Simulation summary

Ni5Na8O10 in Cm; PBE+U; lattice parameter a: 8.350 Å; unit cell dimension b: 13.87 Å; c lattice constant: 5.685 Å; conventional unit-cell parameter β: 111.8 deg
RhMn3N in Pm-3m; SevenNet-0 (machine-learned potential); E_form: -0.24 eV atom⁻¹
Ag2CuSn in P21/m, -0.75% biaxial strain in the (010) plane; r²SCAN; longest Sn–neighbour distance in the first coordination sphere: 3.280 Å; lattice strain perpendicular to the (010) planes: 0.837 %
Pb3C2Ge in P3m1, +3% [0001] uniaxial strain; PW91; electronic density of states near the Fermi level (within about 0.2 eV): 0.281 states/eV per atom
Mo3NbS7Se in P3m1; PBE+D3(BJ); mean atomic volume: 17.8 Å^3/atom
SnBaS2 in P21/c, +1% (010) biaxial strain; DFT-LDA; harmonic mean of the directional hole effective masses: 0.423 m₀; strain-induced change in total energy: 1.431 meV atom⁻¹; mean biaxial stress (tension positive): 0.935 GPa
CuMg2GeO4 in Cm, +1.5% [001] uniaxial strain; rev-vdW-DF2; electronic density of states near the Fermi level (within about 0.2 eV): 0.340 states/eV per atom; strain-induced change in total energy: 0.620 meV atom⁻¹; tension-positive uniaxial stress: 1.411 GPa
ordered SrHf0.5Ti0.5O3 in I4/m, -1% [110] uniaxial strain; GGA-PBE; c lattice constant: 8.143 Å; mass per unit volume: 6.367 g/cm³; ⟨dNN⟩: 2.116 Å; shortest Hf–X distance (X in the first shell): 2.065 Å; longest Hf–neighbour distance in the first coordination sphere: 2.081 Å; mean lateral strain ε_lat: 0.209 %
AlRh2Mg in Fm-3m; PW91; mean atomic volume: 14.3 Å^3/atom
Ga5InPAs5 in Cm, +3% (010) biaxial strain, out-of-plane dimension fixed; PBE+D3(BJ); strain-induced change in total energy: 20.29 meV atom⁻¹; mean biaxial stress (tension positive): 4.240 GPa
Bi2SnTe4 in Cmme; PET-OMAD-S (machine-learned potential); ΔE relative to the I-4m2 configuration: -0.428 meV atom⁻¹
Li3N in P6/mmm, +3% (10-10) biaxial strain, out-of-plane dimension fixed; PW91; calculated direct gap Eg,dir: 1.125 eV
Al2CdSe4 in Fd-3m, at the lattice parameters of CdCr2Se4; HSE; calculated VBM–CBM gap: 2.43 eV; vs observed: unstrained Al2CdSe4 (I-4): band gap 3.08 eV (13 K, optical energy gap)
TaTiLi2 in Pmm2; DFT-LDA; electronic density of states near the Fermi level (within about 0.2 eV): 0.691 states/eV per atom; average vF: 4.087 10⁵ m/s
Ge2SiN4 in Cc; GGA-PBEsol; shortest Si–X distance (X in the first shell): 1.750 Å; longest Si–neighbour distance in the first coordination sphere: 1.779 Å
PdPtSe2S2 in P21, -1.5% [100] uniaxial strain; HSE; calculated VBM–CBM gap: 1.14 eV